{"compound": "InPt₆Fe", "space_group": "P4/mmm, #123", "method": "PET-OMat-S (machine-learned potential)", "K_0 [GPa]": 198}
{"compound": "2H-CuYO₂", "system": "(101̄0) in-plane biaxial strain of +1.2%", "method": "PET-OMAD-S+D3(BJ) (machine-learned potential)", "E_strain [meV/atom]": 3.627, "average in-plane stress (tensile positive) [GPa]": 3.181}
{"compound": "Cs₃O₄F", "space_group": "I4/mmm, #139", "system": "P = 4 GPa", "method": "PBEsol", "atomic volume [Å³/atom]": 20}
{"compound": "AuAgBa₂Te₂F₂", "space_group": "P4̄m2, #115", "method": "LDA", "remark": "doubtful: it includes the strain energy of another functional's geometry", "enthalpy of formation [eV per atom]": -2.0}
{"compound": "LuLiO₂", "space_group": "I4₁/amd, #141", "system": "(110) in-plane biaxial strain of -0.75%", "method": "HSE06", "theoretical energy band gap [eV]": 5.8}
{"compound": "HgZnCuBS₄", "space_group": "I4̄, #82", "system": "lattice fixed to that of CuZnHgBSe₄", "method": "AM05", "theoretical lowest direct bandgap [eV]": 0.423}
{"compound": "Cu₃PdAg₄", "space_group": "C2/m, #12", "method": "SevenNet-0 (machine-learned potential)", "atomic volume [Å³/atom]": 16}
{"compound": "Sn₃N₄", "space_group": "Pnma, #62", "method": "GAM", "enthalpy of formation [eV per atom]": 0.6}
{"compound": "PdPtGe₂", "space_group": "Pmn2₁, #31", "method": "PBEsol", "N(E) within ~0.2 eV of E_F [states/eV per atom]": 0.257}
{"compound": "FePO₄", "space_group": "C2, #5", "method": "PBEsol+DMFT", "theoretical energy band gap [eV]": 4.8}
{"compound": "Sn₂PdBa", "space_group": "Cmcm, #63", "method": "PBEsol", "remark": "without LO-TO splitting", "highest Γ-point phonon frequency [cm^-1]": 182}
{"compound": "Mn2Co3Pt4Ni3", "space_group": "P2/m", "system": "+4.5% biaxial strain in the (001) plane", "method": "PBEsol", "magnetic moment per atom [Bohr magnetons per atom]": 1.3}
{"compound": "PtSnZrS₆", "space_group": "P3m1, #156", "system": "(0001) plane strained biaxially by +1%, remaining dimensions unchanged", "method": "HSE06+D3", "mean nearest-neighbor separation [Å]": 2.502, "shortest bond length from Sn to its first coordination sphere [Å]": 2.555, "maximum distance from Sn to its first-shell neighbors [Å]": 2.556}
{"compound": "HgZn₂S₂Te", "space_group": "Imm2, #44", "method": "PBEsol", "enthalpy of formation [eV per atom]": -0.5}
{"compound": "Ag₂BaSiS₃Se", "space_group": "Cmm2, #35", "method": "vdW-DF-C09", "hole effective mass (harmonic mean over directions) [m0]": 0.505}
{"compound": "W₂NbTa", "space_group": "Pmmm, #47", "method": "r2SCAN", "unit cell dimension a [Å]": 3.229, "b [Å]": 4.548, "unit cell dimension c [Å]": 4.581, "theoretical density [g/cm^3]": 15.84, "mean nearest-neighbor separation [Å]": 2.789, "shortest bond length from W to its first coordination sphere [Å]": 2.789}
{"compound": "C₈H₁₀N₂", "space_group": "P2₁/c, #14", "system": "P = 2 GPa", "method": "rVV10", "hole effective mass (harmonic mean over directions) [m0]": 1.479}
{"compound": "Cu2CdGeS2Te2", "space_group": "P1", "method": "HSE06", "theoretical energy band gap [eV]": 0.6}
{"compound": "wolframite-type WMgO₄", "method": "PBEsol", "atomic volume [Å³/atom]": 11, "observed": "volume 11.00 Å³/atom (diffraction)"}
{"compound": "Zr₂NaCl₆", "space_group": "P3̄1m, #162", "system": "lattice fixed to that of NaTi₂Cl₆", "method": "PBEsol", "remark": "doubtful: it relaxed to a cell whose proportions differ from the given one's by over 8%", "N(E) within ~0.2 eV of E_F [states/eV per atom]": 0.885}
{"compound": "Zr3TaNb8", "space_group": "R3m", "method": "SevenNet-0 (machine-learned potential)", "remark": "without LO-TO splitting", "highest Γ-point phonon frequency [cm^-1]": 213}
{"compound": "CaCdC2O6", "space_group": "R-3", "system": "on the lattice of CaMgC2O6", "method": "GW (G₀W₀@PBEsol)", "theoretical lowest direct bandgap [eV]": 7.612}
{"compound": "Nb₂Ti₂CN", "space_group": "P3m1, #156", "method": "r2SCAN", "enthalpy of formation [eV per atom]": -1.0}
{"compound": "Zr6InSi", "space_group": "P-6m2", "method": "PET-OMAD-S (machine-learned potential)", "Hill-averaged shear modulus G_H [GPa]": 32.25, "VRH Young's modulus [GPa]": 88.03, "second-order elastic constant C11 [GPa]": 142.4, "second-order elastic constant C12 [GPa]": 109.4, "second-order elastic constant C13 [GPa]": 71.75, "second-order elastic constant C33 [GPa]": 186.9}